FeIr2Al4 (No. 139) was studied in BEEF-vdW, where its near-Fermi-level density of states (DOS, window half-width ≈ 0.4 eV) equals 0.360 states/eV per atom. YLuAl2O6 (P-3m1) (+2% uniaxial strain along [1-100], other dimensions held) was studied in DFT-PBEsol, where its hole eff. mass (directional harmonic avg.) equals 1.209 m0, its strain-induced change in total energy equals 3.494 meV atom⁻¹ and its uniaxial stress σ (positive in tension) equals 5.213 GPa. InAl2As3 (Imm2) was studied in DFT (LDA), where its electron band mass equals 0.08 m0. Hg4Zn4Se7Te (P3m1) was studied in DFT-PBEsol, where its cell volume per atom equals 26.2 Å3/atom. VMo2PtTe8 (No. 10) was studied in PBEsol+DMFT, where its computed band gap equals 0.00 eV. Within DFT (r2SCAN), BaPdO3 (No. 194) is found to have a cell volume per atom of 14.8 Å3/atom. Within DFT-PBEsol, LiAgPbN2 (P-4m2) is found to have a lowest ω_opt(Γ) (< 0 if imaginary) of 25.48 1/cm. Within MACE-MPA-0 (machine-learned potential), MnFeCo3Pt3 (No. 99) is found to have a G_VRH of 88.28 GPa, a polycrystalline Young's modulus (Hill) of 231.5 GPa, an elastic constant C11 of 282.4 GPa, an elastic constant C12 of 166.3 GPa, an elastic constant C13 of 168.1 GPa and an elastic constant C33 of 267.6 GPa. Fe5Co2Pd (No. 160) was studied in EAM (force field), where its elastic constant C44 equals 58.84 GPa, its polycrystalline Poisson's ratio ν (Hill average) equals 0.335, its polycrystalline P-wave velocity equals 5.643 km s⁻¹, its polycrystalline transverse sound velocity equals 2.812 km s⁻¹ and its Debye temperature from elastic constants equals 411.8 K. Within hybrid DFT (HSE06), CuAgB2Se4 (No. 82) (+0.5% biaxial strain in the (001) plane) is found to have a unit-cell edge length a of 5.569 Å, a cell parameter along the c axis of 9.352 Å, a density ρ of 5.827 g/cc, an average nearest-neighbour interatomic distance of 2.193 Å, a minimum distance from Cu to its nearest neighbors of 2.487 Å and a maximum first-shell Cu–neighbour separation r_max of 2.487 Å. Within DFT (r2SCAN), FeS2 (Pnnm) (on the lattice of FeSe2) is found to have a lowest ω_opt(Γ) (< 0 if imaginary) of 156.9 1/cm. Sr2AuAl (Amm2) was studied in mBEEF, where its cell volume per atom equals 32.0 Å3/atom. Within SCAN+rVV10, Rb3NbO4 (No. 121) (+1.5% biaxial strain in the (100) plane) is found to have a computed band gap of 3.51 eV. Within PET-OMat-S+D3(BJ) (machine-learned potential), ordered H3In0.5Ga0.5NF3 (No. 8) (-2% biaxial strain in the (001) plane) is found to have a cell volume per atom of 9.9 Å3/atom. Within MACE-MPA-0 (machine-learned potential), ordered AlAs0.875Sb0.125 (No. 121) is found to have a bulk modulus K of 78 GPa. Within DFT-PBEsol, MnFe2Co2 (No. 42) (+1.12% shear strain between [010] and [001]) is found to have a net magnetic moment μ of 1.95 μB/atom. Within rVV10, C18H12N6NiS4 (No. 2) (at 1 GPa) is found to have a lowest ω_opt(Γ) (< 0 if imaginary) of 49.26 1/cm. TaSeS (No. 164) was studied in r²SCAN+rVV10, where its near-Fermi-level density of states (DOS, window half-width ≈ 0.4 eV) equals 0.478 states/eV per atom. Within DFT-PBEsol, LiAuAl2Se4 (No. 121) (remark: doubtful) is found to have a ⟨ε∞⟩ of 6.975 and a n_avg (long-wavelength limit, mean over directions) of 2.641. L10 CoPt (No. 123) (+2.25% shear strain between [100] and [001]) was studied in hybrid DFT (HSE06) (remark: doubtful: it relaxed to a cell whose proportions differ from the given one's by over 8%), where its net magnetic moment μ equals 1.33 μB/atom. When unstrained CoPt (P4/mmm) is measured, the net moment is 1.2 μB/atom. Within hybrid DFT (HSE06), YPt2Ge2 (P4/nmm) is found to have a near-Fermi-level density of states (DOS, window half-width ≈ 0.2 eV) of 0.392 states/eV per atom. ordered TiSi0.5Ge0.5O4 (No. 119) (on the lattice of Zr2SiGeO8) was studied in TPSS, where its strong-absorption onset (α = 10 μm⁻¹) equals 2.516 eV, its 589 nm reflectivity equals 24.93 %, its n(589 nm) equals 2.994, its 589 nm extinction coefficient equals 0.005, its n(193 nm) equals 1.112 and its 193 nm extinction coefficient equals 1.568. RbFeO6I (P312) (at 5 GPa) was studied in HSE06+BSE, where its binding energy of the lowest zero-momentum exciton equals 2.250 eV and its energy of the lowest optically active exciton equals 2.417 eV. Within MACE-MPA-0 (machine-learned potential), SrCaFeH6 (No. 216) is found to have a cell volume per atom of 10.5 Å3/atom.